Simulation summary

| Formula | Space group | Theory | Result | expt. |
|---|---|---|---|---|
| Ba2IrO3 | Immm, #71 | DFT-r2SCAN | elastic stiffness constant C44 41.4 GPa; elastic stiffness constant C55 38.2 GPa; elastic stiffness constant C66 44.4 GPa | - |
| CsPbPO4 | Pnma | DFT-r2SCAN | K_0 28 GPa | - |
| RbCaCdCl5 | C2/c | r2SCAN+rVV10 | average net Bader charge per Rb atom 0.88 e; average net Bader charge per Ca atom 1.60 e; average net Bader charge per Cd atom 1.18 e; average net Bader charge per Cl atom -0.73 e | - |
| NaGaSi2O6 | C2/c, #15 | DFT-r2SCAN | unsigned quadrupole coupling constant (QCC) of Ga 3.99 MHz; max. NQR freq. (Ga) 2.00 MHz; electric field gradient (EFG) V_zz at silicon nuclei -3.09 ×10²¹ V/m²; asymmetry parameter η of the Si EFG tensor 0.18 | - |
| Ba2PtSn3 | Pmm2, #25 | DFT-r2SCAN | modulus of elasticity in shear 20.8 GPa; modulus of elasticity in tension 53.8 GPa; transverse contraction ratio 0.29; ρ_calc 6.89 g/cc; bulk modulus 40.6 GPa; A^U 0.54 | - |
| AgGaSnS4 | I-4 | r2SCAN+rVV10 | volume per atom 23.6 A^3/atom | - |
| InTi4Se8 | R-3m, #166 | r2SCAN+rVV10 | wavelength of the dip in reflectivity 460 nm; dip reflectance 26 % | - |
| anyuiite (AuPb2) | - | DFT-r2SCAN | computed band-gap energy 0.00 eV | band gap 0 eV (a metal, no gap) |
| Rh5In2As | Pbam, #55 | DFT-r2SCAN | ρλ along the worst axis 27.8 ×10⁻¹⁶ Ω m² | - |
| TmCuSb2 | P4/nmm, #129 | DFT-r2SCAN | n(Tm 5d) per atom summed over filled states 2.3; E_F-referenced center of mass of the occupied Tm 5d partial DOS -3.08 eV; n(Cu 3d) per atom summed over filled states 9.8; E_F-referenced center of mass of the occupied Cu 3d partial DOS -3.29 eV; n(Sb 5s) per atom summed over filled states 1.6; E_F-referenced center of mass of the occupied Sb 5s partial DOS -9.77 eV | - |
| RbPb2F7 | Cmmm, #65 | DFT-r2SCAN | average net Bader charge per Rb atom 0.93 e; average net Bader charge per Pb atom 2.04 e; average net Bader charge per F atom -0.72 e | - |
| YMg5Ni | Cmcm, #63 | DFT-r2SCAN | real dielectric function ε_1(633 nm) -15; Im(ε) at 633 nm 21 | - |
| CeRhAl4Si2 | P4/mmm, #123 | DFT-r2SCAN | average net Bader charge per Ce atom 1.41 e; average net Bader charge per Rh atom -4.40 e; average net Bader charge per Al atom 1.73 e; average net Bader charge per Si atom -1.96 e | - |
| Ba2ZnSi2O7 | C2/c | DFT-r2SCAN | n(O 2p) per atom summed over filled states 5.3; centre of gravity of the occupied O 2p states with respect to the top of the valence band -2.23 eV | - |
| TlInGa2I4 | P2/m, #10 | r2SCAN+rVV10 | volume per atom 37.7 A^3/atom | - |
| Ti4Co2AgIn4 | P2/m, #10 | DFT-r2SCAN | net magnetization 0.00 μB per atom | - |
| Na3Bi2NpS6 | C2/m, #12 | DFT-r2SCAN | n(S 3p) per atom summed over filled states 4.8; centre of gravity of the occupied S 3p states with respect to the top of the valence band -3.08 eV | - |
| RhAgZn4 | C2/m | DFT-r2SCAN | average net Bader charge per Rh atom -0.68 e; average net Bader charge per Ag atom -0.31 e; average net Bader charge per Zn atom 0.25 e | - |
| YAgGe2S6 | C2/c, #15 | r2SCAN shifted to the HSE06 gap | n(589 nm) at 49° from the a axis 2.64; n_b(589 nm) 2.65; refractive index at 32° from [001] at a wavelength of 589 nm 2.73 | - |
| C12H22N2O3S | Pc, #7 | r2SCAN+rVV10 shifted to the HSE06 gap | refractive index in the long-wavelength limit 1.66; electronic part of the relative permittivity (ε_el) 2.77; n at 589 nm 1.69; optical birefringence (λ → ∞) 0.206; double refraction for 589 nm light 0.244; Abbe no. 28 | - |
| NiPtGe2 | Pmn21, #31 | DFT-r2SCAN | imaginary dielectric function ε_2 (interband only) at 3 eV 16; imaginary dielectric function ε_2 (interband only) at 5 eV 11 | - |
| MoNi6Al | P4/mmm, #123 | DFT-r2SCAN | n(Mo 4d) per atom summed over filled states 5.3; E_F-referenced center of mass of the occupied Mo 4d partial DOS -3.89 eV; n(Ni 3d) per atom summed over filled states 8.8; E_F-referenced center of mass of the occupied Ni 3d partial DOS -2.45 eV; n(Al 3p) per atom summed over filled states 2.5; E_F-referenced center of mass of the occupied Al 3p partial DOS -4.50 eV | - |
| CaPt2Sn2 | P21/m, #11 | DFT-r2SCAN | ρλ along the worst axis 36.8 ×10⁻¹⁶ Ω m² | - |
| CsAg2IrCl8 | P-1 | r2SCAN+rVV10 | m(Ag) 0.26 μ_B; m(Ir) 0.39 μ_B | - |